Simulation summary

- Ti, film, in (101̄0) orientation,, about 13 Å thick, with Ta for the outermost Ti: DFT-LDA density of states within about 0.2 eV of the Fermi energy 1.373 states/eV per atom
- ZrSn₂S₆ (space group C2/m), ultrathin sheet, 2 layers: r2SCAN+D3(BJ) cleaving energy 0.31 J/m2
- AlGaSb₂ (space group P4̄m2): PBE+D3 computed bandgap 0.52 eV
- MnP-type NiSi, (001) slab, 5.5 Å film: DFT (PBEsol) average nearest-neighbor distance 2.222 Å, slab thickness between the outermost nuclei 3.862 Å, separation of the closest pair of atoms 2.198 Å
- KO₃Br (space group R3m), (112̄0) slab, 14.8 Å film: PBE+D4 ionization potential (IP) 6.40 eV
- In₅GaSe₆, ultrathin sheet: DFT (PBEsol) (remark: doubtful) CBM depth below vacuum 4.30 eV
- Ga₂AlP₂As (space group P3m1), substitutional Ge on the P site (Ge_P) (next to 3 Al and 1 Ga), 1 in 8: DFT (PBE) a-axis lattice constant 3.957 Å, lattice constant c 9.762 Å, average distance from the impurity site to the 4 nearest atoms 2.454 Å, relative change in volume per atom 1.323 %
- AlGa₃Sb₄ (space group P4̄3m), substitutional Sn on the Al site (Sn_Al), 1 in 4: PET-OMAD-S (machine-learned potential) energy of substitution 0.34 eV
- TaSiC2 (space group P63mc), (11-20) surface, 8.0 Å film: DFT (PBE) work function φ 3.98 eV
- 3R-MoS2 (space group R3m), sheet, 1 layer: DFT-LDA (remark: doubtful) mh* (harmonic average over directions) 2.956 m_e
- Ba₂Sr₂MoRuO₈ (space group Amm2): MACE-MPA-0 (machine-learned potential) Voigt–Reuss–Hill shear modulus 41.00 GPa, VRH-averaged elastic modulus E 108.1 GPa, max. Γ phonon freq. (computed cell) 532.4 1/cm, alloy formation enthalpy from the I4mm parent compounds BaSrRuO₄ and BaSrMoO₄ -8.811 meV per atom
- Si₃H, ultrathin sheet, with F for the outermost H: DFT (PBEsol) average nearest-neighbor distance 1.988 Å, z_max − z_min of the atomic positions 10.25 Å, minimum distance d_min from a substitution site to any atom in the rest of the slab 1.627 Å
- TiCrN2 (space group P4/mmm), (110) surface, 8.3 Å film: DFT (PBE) work function φ 3.15 eV
- GaAl2N3 (space group P3m1): PBE0@PBE computed maximum gap around the Fermi energy 4.969 eV, computed energy gap between occupied and unoccupied states 4.969 eV; vs lab value: GaAl2N3 (alloy, P63mc): band gap = 4.87 eV (film, optical transmittance and reflectance)
- V₆CoNi (space group Pm3̄): DFT (PBEsol) volume per atom 12.1 Å3/atom
- SbNbSe₄ (space group P2/m), ultrathin sheet, 1 layer: PBE+D3(BJ) average nearest-neighbor distance 2.625 Å, z_max − z_min of the atomic positions 3.167 Å, a-axis lattice constant 3.666 Å, b-axis length 6.746 Å
- Sn₂AsBr (space group Pmn2₁), ultrathin sheet, 1 layer: DFT-LDA ionization potential (IP) 5.41 eV
- In₂AlAs₃ (space group I4̄m2), (100) slab, 8.5 Å film: r2SCAN meta-GGA ionization potential (IP) 5.26 eV
- ScBi₂SbTe₆ (space group Cm): PET-MAD-S 1.6+D3(BJ) (machine-learned potential) (remark: without LO-TO splitting) maximum zone-center phonon frequency (no LO-TO splitting) 212 1/cm
- Ge₂Si (space group P3m1), neutral Si vacancy (V_Si) (site 1 of 2), 24-atom cell, Ge-rich: r2SCAN meta-GGA (remark: doubtful: it includes the strain energy of another functional's geometry) ΔEf 2.82 eV
- La2Zn6Sn2Ge (space group Amm2): LAK (remark: doubtful: it includes the strain energy of another functional's geometry) alloy formation enthalpy from the P6̄2m parent compounds La₂Zn₆Ge₃ and La₂Zn₆Sn₃ 8.748 meV per atom
- K₂Na₂Pb₂PN₃ (space group Fmm2): DFT (PBEsol) (remark: doubtful: it includes the strain energy of another functional's geometry) formation energy 0.39 eV/atom
- TaCoSb (space group F4̄3m), (110) slab, 10.5 Å film: DFT (PBE) average nearest-neighbor distance 2.506 Å, slab thickness between the outermost nuclei 8.921 Å, separation of the closest pair of atoms 2.393 Å
- AgCuAl₂ (space group P6̄m2), (112̄0) slab, 5.7 Å film: DFT (PBE) (remark: doubtful) density of states within about 0.2 eV of the Fermi energy 0.356 states/eV per atom